- ZnSiN2 in P3m1: DFT-LDA (remark: doubtful: it includes the strain energy of another functional's geometry) E_f -0.8 eV/atom
- YInAlN3 in C2/m: GGA-PBEsol mean distance between the indium site and the 6 closest atoms 2.310 Å
- Sc2InN3 in C2/m: DFT-LDA atomic volume 11 Å³ per atom
- rhombohedral Bi2Se3 in R-3m, (0001) plane strained biaxially by -2%: PBE+D3(BJ) atomic volume 28 Å³ per atom [measured: unstrained Bi2Se3 (R-3m): volume = 28.38 Å³/atom (diffraction)]
- Bi2FeAlO6 in P4/mmm, external pressure of 6 GPa: GGA-PBE ΔV/V_0 -3.002 %
- WNb3 in P4/mmm, +0.8% biaxial strain in the (100) plane: GGA-PBEsol DOS near E_F (about ±0.2 eV) 1.077 states/eV per atom, energy difference ΔE with respect to the unstrained lattice 1.217 meV per atom, avg. in-plane stress (+ = tension) 1.441 GPa
- WSiC2 in P63mc, cell parameters taken from TiSiC2: GGA-PBEsol DOS near E_F (about ±0.2 eV) 0.313 states/eV per atom
- Nb2W5 in C2/m, under uniaxial strain of +1% in the [100] direction: MACE-MPA-0 (machine-learned potential) energy difference ΔE with respect to the unstrained lattice 1.391 meV per atom, tension-positive uniaxial stress 2.660 GPa
- LiPt3 in Pm-3m: r²SCAN calculated E_gap 0.0 eV
- Sr2TiRuO6 in P4/mbm, (001) plane strained biaxially by -1%: WC calculated E_gap 0.0 eV
- ZrTi3O8 in Cm, (100) plane strained biaxially by +1.6%: GGA-PBE (remark: doubtful) electron band mass 2.45 m_0
- rhombohedral LaAlO3 in R-3c, under uniaxial strain of +0.8% in the [1-100] direction: DFT-LDA atomic volume 11 Å³ per atom [measured: unstrained LaAlO3 (R-3c): volume = 10.85 Å³/atom (diffraction)]
- SnGe3O8 in Cmmm, -4.5% uniaxial strain along [001]: PBE0@PBE calculated E_gap 3.8 eV
- AgYO2 in R-3m: GGA-PBEsol electron band mass 0.30 m_0
- ScTaPd2Pb2 in R3m: PET-OMat-S (machine-learned potential) bulk modulus B 107 GPa
- BaAl4Si3 in P4/mmm, cell parameters taken from BaMg4Si3: GGA-PBE mean nearest-neighbour (NN) spacing 2.758 Å, mean distance between the aluminum site and the 11 closest atoms 3.077 Å
- AgZn2InSe4 in I-42m, at 0.5 GPa: GGA-PBEsol calculated E_gap 0.3 eV
- SnBiSbS4, freestanding sheet: revPBE calculated direct band gap 0.992 eV
- MoS2, freestanding sheet, +1.6% in-plane uniaxial strain perpendicular to the shortest lattice vector: non-SCC DFTB+LJ (tight binding) (remark: without LO-TO splitting) ω_max(Γ) 722 cm^-1
- Ga4P2AsSb in Amm2, cell parameters taken from In4P2AsSb: GGA-PBE mean nearest-neighbour (NN) spacing 2.632 Å, mean distance between the gallium site and the 4 closest atoms 2.681 Å
- InAuSb2 in R3m: PET-OMat-S (machine-learned potential) single-crystal elastic constant C44 3.58 GPa, Poisson's ratio (Voigt–Reuss–Hill average) 0.426, polycrystalline longitudinal sound velocity 2.736 km/s, polycrystalline transverse sound velocity 0.980 km/s, Debye temperature from elastic constants 103.4 K
- FeAs in P63/mmc: GGA-PBEsol (remark: not the ground state) magnetic moment per atom 0.4 Bohr magnetons per atom
- Sr2WO5 in C2/m: HSE06@PBE calculated E_gap 4.5 eV [measured: Sr2WO5 (Pna21): band gap = 4.0 eV (powder, UV-vis diffuse reflectance)]
- Sc2AlN3 in P-3m1: LAK calculated E_gap 1.0 eV